First-principles data

formula & space group & method & remark & result & experiment \\
\hline
Sr2YMnO5 & P-421m & r2SCAN+U & the magnetic order is undecided & maximum local magnetic moment 3.32 Bohr magnetons; magnetic polarization J 0.37 T; absolute DOS spin polarization at E_F 100 %; magnetic energy difference ΔE = E_other − E_FM (lowest-energy other order) -1 meV per magnetic atom & - \\
rhombohedral Pt₃AlO₂ & R-3m & r²SCAN & the magnetic order is undecided & maximum local magnetic moment 0.46 Bohr magnetons; magnetic polarization J 0.17 T; absolute DOS spin polarization at E_F 25 %; magnetic energy difference ΔE = E_other − E_FM (lowest-energy other order) 0.0 meV per magnetic atom & - \\
TiMnH & P4/nmm & r²SCAN & - & maximum local magnetic moment 3.42 Bohr magnetons; magnetic polarization J 0.00 T; absolute DOS spin polarization at E_F 0.00 %; magnetic energy difference ΔE = E_other − E_FM (lowest-energy other order) -209 meV per magnetic atom & - \\
rhombohedral Ti₄V₃N₈ & R-3m & r²SCAN & - & maximum local magnetic moment 1.11 Bohr magnetons; magnetic polarization J 0.00 T; absolute DOS spin polarization at E_F 0.00 %; magnetic energy difference ΔE = E_other − E_FM (lowest-energy other order) -70 meV per magnetic atom & - \\
rhombohedral Ti₂(CN₂)₃ & R-3c & r²SCAN & the magnetic order is undecided & maximum local magnetic moment 0.67 Bohr magnetons; magnetic polarization J 0.18 T; absolute DOS spin polarization at E_F 100 %; magnetic energy difference ΔE = E_other − E_FM (lowest-energy other order) 0.0 meV per magnetic atom & - \\
rhombohedral Zr₆MnRu₃Ga₂O₂ & R-3m & r²SCAN & - & maximum local magnetic moment 3.34 Bohr magnetons; magnetic polarization J 0.00 T; absolute DOS spin polarization at E_F 0.00 %; magnetic energy difference ΔE = E_other − E_FM (lowest-energy other order) -16 meV per magnetic atom & - \\
MgMnN2 & Pnma & r²SCAN & - & maximum local magnetic moment 2.46 Bohr magnetons; magnetic polarization J 0.00 T; magnetic energy difference ΔE = E_other − E_FM (lowest-energy other order) -27 meV per magnetic atom & - \\
tetragonal TiMnSb & P4/nmm & r²SCAN & - & maximum local magnetic moment 3.53 Bohr magnetons; magnetic polarization J 0.00 T; absolute DOS spin polarization at E_F 0.00 %; magnetic energy difference ΔE = E_other − E_FM (lowest-energy other order) -22 meV per magnetic atom & - \\
hexagonal MnInO₃ & P6₃cm & r2SCAN+U & the magnetic order is undecided & maximum local magnetic moment 3.27 Bohr magnetons; magnetic polarization J 0.27 T; magnetic energy difference ΔE = E_other − E_FM (lowest-energy other order) -39 meV per magnetic atom & ordered moment 3.25 μB (for Mn, at 1.5 K, by neutron diffraction, on a powder) \\
monoclinic Gd₂SnO₄ & C2/c & r2SCAN+rVV10 & the magnetic order is undecided & maximum local magnetic moment 6.84 Bohr magnetons; magnetic polarization J 0.00 T; magnetic energy difference ΔE = E_other − E_FM (lowest-energy other order) -4 meV per magnetic atom & - \\
YCrC2 & P63/mmc & r²SCAN & - & maximum local magnetic moment 1.58 Bohr magnetons; magnetic polarization J 0.00 T; absolute DOS spin polarization at E_F 0.00 %; magnetic energy difference ΔE = E_other − E_FM (lowest-energy other order) -92 meV per magnetic atom & - \\
monoclinic Ba₃RuP₃ & C2/m & r²SCAN & the magnetic order is undecided & maximum local magnetic moment 0.06 Bohr magnetons; magnetic polarization J 0.01 T; absolute DOS spin polarization at E_F 28 % & - \\